MnC6O6N2H6S2F6 (P-1): theory against experiment

Volume: measured: 12.84 Å³/atom (110 K, diffraction) | calculated: r2SCAN+U+rVV10 11.65 Å³/atom